fluorite zirconium(IV) oxide by PBEsol => mean atomic volume 10.8 Å³ per atom; vs measured: volume = 11.34 Å³/atom (diffraction)
orthorhombic Nb-W compound NbW6 [Fmmm] by PBEsol => cell length a 3.165 Å, cell length b 4.478 Å, unit-cell parameter c 31.45 Å, theoretical density 17.82 g/cm3, average nearest-neighbor distance ⟨dNN⟩ 2.727 Å, shortest W–neighbor distance in the first coordination shell 2.722 Å
tetragonal aluminum orthotantalate [P-4m2] by AM05 => calculated direct band gap 3.048 eV
trigonal aluminum indium nitride (Al2InN3) [P-3m1] by LDA => mean atomic volume 9.6 Å³ per atom
rhombohedral indium gallium nitride (InGaN2) [R-3m], pressure: 16 GPa by PBE+D4 => softest optical mode frequency at q = 0 (negative if unstable) 153.8 cm-1
gallium(III) antimonide, +1% strain applied along the [111] axis by LDA => mean atomic volume 28.3 Å³ per atom
orthorhombic tungsten vanadium oxide (WVO4) [Cmmm] by SevenNet-0 (machine-learned potential) (remark: doubtful: it relaxed to a cell whose proportions differ from the given one's by over 8%) => softest optical mode frequency at q = 0 (negative if unstable) 89.19 cm-1
TiSiO4 [Pmma] by PBE (remark: without LO-TO splitting) => maximum zone-center phonon frequency (no LO-TO splitting) 1128 cm-1
B2 NiBe, (001) in-plane biaxial strain of +1.6%, no out-of-plane cell relaxation by PBEsol => average nearest-neighbor distance ⟨dNN⟩ 2.261 Å, shortest Be–neighbor distance in the first coordination shell 2.261 Å, distance from Be to its farthest first-shell neighbor 2.261 Å
Ba2TiSnO6 [P4/mmm], -2% biaxial strain in the (001) plane by PBE => cell length a 5.687 Å, unit-cell parameter c 4.187 Å, theoretical density 6.587 g/cm3, average nearest-neighbor distance ⟨dNN⟩ 2.172 Å, shortest Ba–neighbor distance in the first coordination shell 2.844 Å, distance from Ba to its farthest first-shell neighbor 2.903 Å
MoReC2Se2 [P2/m] by r2SCAN+rVV10 => calculated energy gap 0.00 eV
tetragonal LaSi2NbO8 [I-4m2] by r2SCAN (remark: doubtful) => electron band mass 6.19 m₀
cubic strontium titanium trioxide [Pm-3m], (110) in-plane biaxial strain of +2%, no out-of-plane cell relaxation by GW (G₀W₀@PBE) => calculated direct band gap 3.364 eV; vs measured: unstrained SrTiO3 (perovskite, Pm-3m): smallest direct gap = 3.75 eV (ellipsometry)
CsVTeO6 [Imma] by PBE+U => cell length a 7.124 Å, cell length b 7.275 Å, unit-cell parameter c 10.18 Å
monoclinic Zn2CdMgSi2O8 [C2], ε_biax = -1.5% in the (010) plane by PBEsol => mean atomic volume 12.0 Å³ per atom
orthorhombic PbBaPI [Pmm2], lattice parameters set to BaPbAsI values by PBE (remark: without LO-TO splitting) => maximum zone-center phonon frequency (no LO-TO splitting) 233 cm-1
YSc6InN8 [Pmm2], +1.5% biaxial strain in the (001) plane by MACE-MPA-0 (machine-learned potential) => mean atomic volume 12.4 Å³ per atom
monoclinic SnSiO4 [C2], +3% [001] uniaxial strain, lateral dimensions fixed by PBEsol => calculated energy gap 2.91 eV
monoclinic titanium tin oxide (TiSnO4) [P2_1] by PBE => ΔEf -2.15 eV/atom
orthorhombic Ge4SSe3 [Pmc2_1] by LDA => electron band mass 0.23 m₀
monoclinic tantalum niobium oxide (TaNbO5) [P2/m] by PBE => cell length a 6.852 Å, cell length b 3.885 Å, unit-cell parameter c 7.720 Å, theoretical density 5.954 g/cm3, average nearest-neighbor distance ⟨dNN⟩ 1.944 Å, β angle of the conventional unit cell 106.2 deg
monoclinic GeSi2 [C2/m], ε_biax = -3% in the (001) plane by GFN1-xTB (tight binding) => E(ε) − E(0) 18.91 meV per atom, mean in-plane stress σ∥ (positive = tensile) -4.499 GPa
tetragonal calcium copper oxide (CaCu2O2) [I4_1/amd], (001) in-plane biaxial strain of +2%, no out-of-plane cell relaxation by PBEsol => calculated direct band gap 1.516 eV
bcc caesium, ε_biax = +1.5% in the (111) plane by LDA => near-Fermi-level density of states (DOS, window half-width ≈ 0.2 eV) 1.270 states/eV per atom, mean magnitude of the group velocity on the Fermi surface 5.353 10⁵ m/s
ThPt2Ge2 [P4/nmm] by PBEsol => mean atomic volume 18.7 Å³ per atom
cubic lanthanum stannate [Fd-3m], (001) in-plane biaxial strain of -4.5%, no out-of-plane cell relaxation by PBEsol => calculated energy gap 3.43 eV; vs measured: unstrained La2Sn2O7 (pyrochlore, Fd-3m): band gap = 4.5 eV
KLaNb2O6 [P4/mmm] by PBE => C33 378.4 GPa, C44 64.15 GPa, VRH Poisson's ratio 0.296, longitudinal wave speed cL in a polycrystal 7.114 km s⁻¹, transverse sound velocity vt of the polycrystalline aggregate 3.830 km s⁻¹, Debye temperature (elastic) 536.7 K
monoclinic SnGe3Si2N8 [Pm] by PET-OMat-S (machine-learned potential) => bulk modulus B0 139 GPa
SiSn [R3m] by PBE (remark: doubtful) => near-Fermi-level density of states (DOS, window half-width ≈ 0.4 eV) 0.144 states/eV per atom
trigonal MoWSeTe3 [P3m1] by GLLB-SC => calculated direct band gap 0.912 eV
orthorhombic cobalt nickel boride (CoNiB2) [Amm2], ε_biax = +1.5% in the (001) plane by PBEsol (remark: doubtful) => ε⊥ (normal to the (001) plane) -1.114 %
TiMo [Pm-3m], on the lattice of WMo by PBEsol => near-Fermi-level density of states (DOS, window half-width ≈ 0.2 eV) 1.706 states/eV per atom, mean magnitude of the group velocity on the Fermi surface 4.239 10⁵ m/s